AM05 run on orthorhombic NiTaSi2 in Pmn21 finished: mean atomic volume = 12.9 Å^3/atom
PW91 run on orthorhombic ordered TiSi0.5Ge0.5 in Pmma, biaxially strained by +4.5% in the (100) plane finished: mean atomic volume = 18.5 Å^3/atom
PBE+D3(BJ) run on orthorhombic BiCuS2 in Pnma finished: mean atomic volume = 21.4 Å^3/atom [experiment: volume = 21.85 Å³/atom (diffraction)]
PBEsol run on Fe7Co4Ni3 in P4/mmm, at 16 GPa finished: relative volume change = -6.312 %
PBE run on orthorhombic ordered LuTa0.5Nb0.5O4 in C222, P = 3 GPa finished: lattice parameter along the a axis = 5.615 angstrom, lattice parameter b = 10.61 angstrom, unit cell dimension c = 5.615 angstrom, mass per unit volume = 7.465 g/cc, nearest-neighbor distance averaged over all atoms = 2.001 angstrom, mean distance d_avg of the 4 nearest atoms from the Lu site = 2.100 angstrom
rigid-ion Morse (force field) run on trigonal ordered Mg0.75Zn0.25O in P-3m1, P-3m1 ordered phase, 25% dissimilar pairs finished: mean atomic volume = 11.2 Å^3/atom
PBEsol run on orthorhombic AuCsSe in Cmcm finished: longest Se–X distance (X = first-shell neighbor) = 2.423 angstrom
revPBE run on MoSe2, sheet finished: EA = 3.89 eV
LDA run on Hg8S7Se in P3m1 finished: ΔHf = -0.27 eV/atom
rev-vdW-DF2 run on monoclinic ordered GeS0.125Se0.5Te0.375 in Pm, +1.5% axial strain in the [010] direction (remark: doubtful) finished: me* = 0.27 m₀
PBEsol run on monoclinic Nb2AlLaO8 in Cm (remark: doubtful: it includes the strain energy of another functional's geometry) finished: ΔHf = -2.86 eV/atom
HSE06@PBE run on monoclinic ordered Sn0.4Si0.6 in C2/m finished: calculated direct band gap = 0.814 eV
PBEsol run on GaS, sheet finished: ionization potential (IP) = 6.26 eV
r2SCAN run on orthorhombic BiNaSe2 in Imma (remark: doubtful: it includes the strain energy of another functional's geometry) finished: configurational energy (R-3m ordering taken as zero) = 63.65 meV per atom
r2SCAN run on 4H-ZnS finished: lowest zone-center optical phonon frequency (negative if imaginary) = 57.07 cm-1
PBE run on hexagonal CdCaGeSe3 in P-6 finished: mean atomic volume = 27.1 Å^3/atom